Computed values

Calculations on Ti(IO3)4 (titanium iodate) (No. 2) with HSE06 hybrid DFT yield a theoretical bandgap energy of 3.75 eV. Calculations on a H_i center in Ag2ZnSiTe4 (No. 82) with r2SCAN, against HSE06's band edges yield a donor ionization energy of 0.88 eV, an acceptor level above the VBM of 0.63 eV, a distance of the deepest charge transition level from the closer band edge of 0.63 eV and a H⁺ interstitial formation energy at the valence band edge of 1.12 eV. With r2SCAN meta-GGA, we obtain for ThVN3 (No. 62) (nonmagnetic calculation) a theoretical density of 9.34 g/cm3, a cohesive energy E_c of 6.44 eV per atom and a density of states at the Fermi level of 0.076 per eV per atom. Calculations on Li2Sr3CaY2Mg10N12 (No. 12) with a fit to the RPA's screening (on r2SCAN's bands) yield a range-separation parameter μ of 1.31 Å⁻¹. With HSE06 hybrid DFT, we obtain for Zn2Au3TaO6 (C2/m) a theoretical bandgap energy of 1.85 eV. With r2SCAN meta-GGA, we obtain for the (121) surface plane of SrCaAlTaO6 (No. 82) a surface energy σ of 1.54 J/m^2. With r2SCAN meta-GGA, we obtain for Cu in dilute solid solution in Zr4Ta9C11 (No. 164) a ΔH_sol(Cu) of 2.20 eV, a Cu dissolution enthalpy under solute-saturated conditions of 2.20 eV, a Cu impurity relaxation volume Ω_rel of 8.6 Å^3 and a heat of solution at saturation minus that from the element of 0.00 eV. With r2SCAN meta-GGA, we obtain for ScHfMo3C5 (No. 31) an atomic volume of 11.0 Å3/atom. Calculations on W3C2 (No. 157) with r2SCAN meta-GGA yield a ΔE_f of 0.03 eV per atom. Calculations on Sr3Ge2Sb4 (No. 14) with r2SCAN meta-GGA yield a net spin moment of 0.00 μB/atom. With r2SCAN meta-GGA, we obtain for Ti3W4C7 (No. 146) a net spin moment of 0.00 μB/atom. Calculations on the (211) surface plane of Ba2HfSnO6 (No. 225) with r2SCAN meta-GGA yield a surface energy σ of 1.52 J/m^2. Calculations on Li3Cd4SbTe8 (No. 81) with r2SCAN+rVV10 yield an atomic volume of 33.0 Å3/atom. Calculations on Ca15Hf2Ti13Tc2O48 (No. 1) with r2SCAN meta-GGA (remark: the magnetic order is undecided) yield a max. atomic moment of 3.25 μB, a saturation magnetisation μ_0M_s of 0.03 T and a ferromagnetic stabilization energy relative to the lowest competing magnetic order of -3 meV per magnetic atom. With r2SCAN meta-GGA, we obtain for the (001) surface plane of W2O7 (No. 82) a surface energy σ of 0.68 J/m^2. With r2SCAN meta-GGA, we obtain for KV3S6 (No. 189) an incompressibility of 38 GPa. Calculations on Sc3V6C8 (No. 162) with r2SCAN meta-GGA yield a theoretical density of 4.92 g/cm3, a ΔE vs. competing phases of -16 meV atom⁻¹, a cohesive energy E_c of 6.62 eV per atom and a density of states at the Fermi level of 0.16 per eV per atom. With r2SCAN meta-GGA, we obtain for LaAu5 (No. 191) an atomic volume of 21.1 Å3/atom. Calculations on Sc5Zr5N4 (No. 164) with DFT (PBEsol) yield an incompressibility of 124 GPa. With HSE06 hybrid DFT, we obtain for chalcopyrite silver gallium disulfide a theoretical smallest direct band-gap energy E_g,dir of 2.29 eV. Experiment gives AgGaS2 (I-42d) a band gap of 2.64 eV (chalcopyrite). With r2SCAN meta-GGA, we obtain for Ca4MgSn3 (No. 140) an average vacancy-set energy of 1.14 eV. Calculations on CsAg2Te2 (No. 139) with r2SCAN meta-GGA yield a ΔE_f of -0.51 eV per atom. Calculations on ordered In0.8Ga0.2As (No. 160) with r2SCAN+rVV10 yield a theoretical density of 5.55 g/cm3, a ΔE vs. competing phases of 18 meV atom⁻¹ and a cohesive energy E_c of 3.24 eV per atom. With r2SCAN meta-GGA, we obtain for Na2LiAl13Te20 (No. 1) a theoretical density of 4.20 g/cm3, a ΔE vs. competing phases of 31 meV atom⁻¹ and a cohesive energy E_c of 3.29 eV per atom. Calculations on the (100) surface plane of K2AuBi (No. 63) with r2SCAN meta-GGA yield a surface energy σ of 0.21 J/m^2. With r2SCAN meta-GGA, we obtain for Ho2Ni2Cu (No. 71) an incompressibility of 104 GPa. With DFT-LDA, we obtain for Zr5In7Ga5Sn3 (No. 22) an atomic volume of 19.6 Å3/atom. Calculations on the (001) surface of ZrRh2SnSb2 (P-4m2) with r2SCAN meta-GGA (remark: on (001), next to Rh) yield a dissociation barrier of adsorbed H2 (r2SCAN) of 0.26 eV, an E_FS(H2 dissociation, adjacent fragments, r²SCAN) of -0.21 eV and a r2SCAN transition-state energy for H2 dissociation of -0.20 eV. Calculations on Ac2SbAs (R-3m) with r2SCAN+rVV10 yield a net spin moment of 0.00 μB/atom. Calculations on NiTi4Te8 (P3m1) with r2SCAN meta-GGA yield a ΔE_f of -0.74 eV per atom. Calculations on HfZrOs4Si2 (No. 123) with r2SCAN meta-GGA yield an incompressibility of 267 GPa. With G₀W₀@r2SCAN, we obtain for cubic magnesium dioxide (start: r²SCAN) a minimum direct G0W0 band gap (r2SCAN starting point) of 8.28 eV and a smallest vertical gap minus band gap by single-shot GW on r2SCAN orbitals of 0.13 eV. When MgO2 (Pa-3) is measured, the optical gap is 4.41 eV (nanostructure, UV-Vis absorption).